DFT results

Crystal	Symmetry	Case	Functional	Remark	Result	experimental value
Co3Ag2Al	C2/m	(100) surface, 4.1 Å film	SOGGA	-	total magnetic moment per atom 0.82 μB per atom	-
Mn₂Ir₂Ni₅	C2/m, #12	-	PBEsol	-	V/N 11.5 A^3/atom	-
Cr6GaGe	Pm-3	-	r2SCAN	-	V/N 11.7 A^3/atom	-
(101̄1)-oriented LaCu₂P₂ surface	P3̄m1, #164	thickness t = 12.1 Å	LDA	-	work function Φ 4.34 eV	-
NbFeP	Pnma	-	r2SCAN	-	Debye temperature (elastic) 621.5 K	-
MnFeS3	P21/m	(010) surface, 8.1 Å film	PBEsol+DMFT	-	largest persistent d-electron local moment in the paramagnet 2.138 μB; largest unscreened (instantaneous) d-shell local moment 2.696 μB	-
ScInS₂	P6₃/mmc, #194	-	PBEsol	doubtful: the gap is so narrow that the bands may be inverted	electron effective mass m* 0.38 m0	-
KNaCdSnS4	C2	-	TASK	-	median ħω of optical transitions 7.644 eV	-
Ca₄SnTe₅	I4/mmm, #139	-	r2SCAN	-	refractive index n (λ = 193 nm) 1.574; Im(ñ) at 193 nm 1.983	-
Zr₃Ge₂	P4/mbm, #127	-	PBEsol	-	ΔH_f -0.91 eV per atom	-
Ca₃MnN₃	Cmcm, #63	-	r2SCAN+rVV10	-	theoretical largest E_g near the Fermi energy 0.452 eV; theoretical occupied-unoccupied gap 0.452 eV	-
KSnF₃	R3̄, #148	O on the F site (O_F), x_O = 8.33%	DD-r2SCANH	doubtful	theoretical largest E_g near the Fermi energy 4.180 eV	-
(010)-oriented Pd₅Au surface	C2/m, #12	thickness t = 8.3 Å	HSE12s	-	theoretical VBM–CBM gap 0.00 eV	-
ordered Hf₀.₂Zr₀.₈C	C2/m, #12	neutral missing Zr atom (v_Zr) (site 2 of 2), 30 atoms/cell	HSE06	-	D(E) averaged from about 0.4 eV below to about 0.4 eV above E_F 0.270 states/eV per atom	-
FrNa₂Cu₃P₂	R3̄m, #166	neutral missing P atom (v_P), 32-atom simulation cell, with respect to the elemental phases	r2SCAN+D3(BJ)-ATM	-	energy of formation 3.29 eV	-
Y₆Cu₆TeSe₂	P6̄2m, #189	-	PET-OMAD-S (machine-learned potential)	-	V/N 21.4 A^3/atom	-
ordered ZrSe₀.₂₅S₀.₇₅	C2, #5	-	HSE06	-	energy at which optical absorption first reaches 10 per micrometre 0.329 eV; reflectance at 589 nm 50.51 %; refractive index n (λ = 589 nm) 3.357; Im(ñ) at 589 nm 2.854; refractive index n (λ = 193 nm) 2.319; Im(ñ) at 193 nm 1.752	-
CsSr₂BiO₅	Immm, #71	-	PBEsol	-	median ħω of optical transitions 7.189 eV	-
PtAgBi2	P-3m1	(11-20) surface, 8.9 Å film	LDA	doubtful: it includes the strain energy of another functional's geometry	γ_surf 0.86 J m⁻²	-
Cd3ZnS4	Amm2	neutral Zn interstitial, 32-atom cell, from the pure elements	r2SCAN	-	energy of formation 2.49 eV	-
CaScSe2	P4/nmm	(100) surface, 6.0 Å film	r2SCAN	-	average distance from each atom to its closest neighbor 2.732 Å; slab thickness between the outermost nuclei 4.302 Å; shortest interatomic distance 2.588 Å	-
PdGeTe	P213	-	OFR2	-	D(E) averaged from about 0.4 eV below to about 0.4 eV above E_F 0.323 states/eV per atom	-
Fe₃Al	Fm3̄m, #225	neutral Al antisite on the Fe site (Al_Fe) (next to 8 Fe), 32 atoms/cell	r2SCAN	-	D(E) averaged from about 0.4 eV below to about 0.4 eV above E_F 0.775 states/eV per atom; spin polarization ratio near the Fermi energy -54.53 %; net μ_spin per cell 55.77 μB; largest local magnetic moment (spin contribution) 2.683 μB	-
Pb₂SnSe₂Te	P3m1, #156	neutral Sn antisite on the Pb site (Sn_Pb) (next to 3 Se and 3 Te), 24-atom simulation cell, with respect to the elemental phases	r2SCAN	doubtful: the cells may differ in a second way, such as a distortion that only some of them made, so their differences needn't come from the stated change	energy of formation 0.49 eV	-
SrMg₂Bi₂	P1̄, #2	Y on the Sr site (Y_Sr), site fraction 1/5	PET-MAD-S 1.6 (machine-learned potential)	-	energy of substitution 1.37 eV	-
Cs2PtHgBr6	I4/mmm	(100) surface, 7.8 Å film	PBEsol	-	theoretical minimum vertical band gap 1.466 eV	-
(110)-oriented TiV₂ surface	I4/mmm, #139	thickness t = 6.4 Å	BEEF-vdW	-	work function Φ 4.77 eV	-
In4Ga4As3Sb5	P1	S substituting for As (site 2 of 2), 1 in 6	TM	doubtful: it includes the strain energy of another functional's geometry	energy of substitution -0.23 eV	-
(001)-oriented fcc Rh surface	-	thickness t = 5.7 Å	PBEsol	-	theoretical VBM–CBM gap 0.00 eV	bulk Rh (Fm-3m): band gap = 0 eV (a metal, no gap)
La4YCu5	P4/mmm	(110) surface, 10.0 Å film	r2SCAN+SOC	doubtful: it includes the strain energy of another functional's geometry	γ_surf 0.84 J m⁻²	-
(100)-oriented ZrTaC₂ surface	P4/nmm, #129	thickness t = 9.6 Å	HISS	-	work function Φ 3.49 eV	-
6R-TaSe₂	R3m, #160	Cd on the Ta site (Cd_Ta) (site 1 of 2), site fraction 1/8	rVV10	doubtful: the cell isn't fully relaxed	energy of substitution 2.21 eV	-